DFT results

BGSe [Pc, monoclinic]
functional: HSEsol
lattice parameter a: 7.602 Å
b: 6.500 Å
lattice parameter c: 14.698 Å
unit-cell angle β: 120.92 °
experimental value: a = 7.625, b = 6.511, c = 14.702 Å (X-ray diffraction, on the paper's own axes)

A-type cerium sesquioxide
functional: PBE
lattice parameter a: 3.836 Å
lattice parameter c: 6.079 Å
experimental value: a = 3.88, c = 6.06 Å (D5_2 type, trigonal)

B2 ScCu
functional: vdW-DF2
lattice parameter a: 3.315 Å
experimental value: a = 3.257 Å (experimental lattice constant quoted from earlier work)

diiron phosphide [P$\bar{6}$2m, hexagonal]
functional: PBEsol
lattice parameter a: 5.653 Å
lattice parameter c: 3.426 Å
experimental value: a = 5.864, c = 3.456 Å (Fe2P type)

boron antimonide [F$\bar{4}$3m, cubic]
functional: PBE0
lattice parameter a: 5.224 Å

KSi$_{2}$P$_{3}$ [C2/c, monoclinic]
functional: PBE
lattice parameter a: 10.218 Å
b: 10.217 Å
lattice parameter c: 21.370 Å
unit-cell angle β: 96.87 °

gadolinium nitride [Fm$\bar{3}$m, cubic]
functional: rev-vdW-DF2
lattice parameter a: 4.961 Å
experimental value: a = 4.98 Å

brannerite-type magnesium metavanadate
functional: LDA
lattice parameter a: 9.139 Å
b: 3.450 Å
lattice parameter c: 6.548 Å
unit-cell angle β: 114.11 °
experimental value: a = 9.28, b = 3.501, c = 6.731 Å (powder, X-ray diffraction, on the paper's own axes)

lanthanum ruthenium phosphide (LaRu$_{4}$P$_{12}$) [Im$\bar{3}$, cubic]
functional: HSEsol
lattice parameter a: 7.988 Å
experimental value: a = 8.056 Å (filled skutterudite, Sn flux grown)

B35 iron germanide
functional: revPBE+D3
lattice parameter a: 4.905 Å
lattice parameter c: 3.990 Å
experimental value: a = 5.002, c = 4.055 Å

Ce-In compound CeIn$_{3}$ [Pm$\bar{3}$m, cubic]
functional: PBEsol
lattice parameter a: 4.622 Å
experimental value: a = 4.69 Å (single crystal, powder X-ray diffraction)

gallium tin sulfide (Ga$_{2}$Sn$_{2}$S$_{5}$) [Pna2$_{1}$, orthorhombic]
functional: HSE06
lattice parameter a: 12.611 Å
b: 6.354 Å
lattice parameter c: 10.995 Å
experimental value: a = 12.41, b = 6.22, c = 10.88 Å (diffraction, on the paper's own axes)

bismuth oxyiodate [Pca2$_{1}$, orthorhombic]
functional: optB86b-vdW
lattice parameter a: 5.643 Å
b: 11.053 Å
lattice parameter c: 5.721 Å
experimental value: a = 5.658, b = 11.039, c = 5.748 Å (296 K, diffraction, on the paper's own axes)

platinum diselenide [P$\bar{3}$m1, trigonal]
functional: HSE06
remark: it relaxed far from the starting structure
lattice parameter a: 3.684 Å
lattice parameter c: 6.480 Å
experimental value: a = 3.724, c = 5.062 Å (trigonal, C6)

sodium peroxide [P$\bar{6}$2m, hexagonal]
functional: rev-vdW-DF2
lattice parameter a: 6.216 Å
lattice parameter c: 4.467 Å
experimental value: a = 6.22, c = 4.47 Å (hexagonal)

FeB-type LaSi [Pnma]
functional: LDA
lattice parameter a: 8.308 Å
b: 3.929 Å
lattice parameter c: 5.936 Å
experimental value: a = 8.392, b = 3.999, c = 6.062 Å (X-ray diffraction, on the paper's own axes)

Ba5Ta4O15 [P-3m1]
functional: r2SCAN+D4
lattice parameter a: 5.789 Å
lattice parameter c: 11.819 Å
experimental value: a = 5.789, c = 11.82 Å (298 K, powder X-ray diffraction)

Ni2TiAl [Fm-3m]
functional: r2SCAN+D4
lattice parameter a: 5.832 Å
experimental value: a = 5.872 Å (Cu2MnAl type)

Ag7PbP3S12 [P21/c]
functional: PBE0
remark: it relaxed far from the starting structure
lattice parameter a: 10.917 Å
b: 10.140 Å
lattice parameter c: 21.585 Å
unit-cell angle β: 119.12 °

palladium(II) selenide [P4$_{2}$/mbc, tetragonal]
functional: HSE06
lattice parameter a: 11.630 Å
lattice parameter c: 7.069 Å
experimental value: a = 11.565, c = 6.998 Å

La-Cu compound LaCu$_{2}$ [P6/mmm, hexagonal]
functional: r2SCAN+D3
lattice parameter a: 4.279 Å
lattice parameter c: 3.806 Å
experimental value: a = 4.345, c = 3.819 Å (diffraction)

cesium samarium cadmium selenide (CsSmCdSe$_{3}$) [Cmcm, orthorhombic]
functional: r2SCANh
lattice parameter a: 4.336 Å
b: 16.102 Å
lattice parameter c: 11.308 Å
experimental value: a = 4.3, b = 15.779, c = 11.201 Å (153 K, diffraction, on the paper's own axes)

xenotime terbium phosphate
functional: HSE06
lattice parameter a: 6.943 Å
lattice parameter c: 6.032 Å
experimental value: a = 6.941, c = 6.07 Å (diffraction)

corundum-type Mg4Ta2O9 [P-3c1]
functional: vdW-DF-cx
lattice parameter a: 5.177 Å
lattice parameter c: 14.049 Å
experimental value: a = 5.165, c = 14.046 Å (diffraction)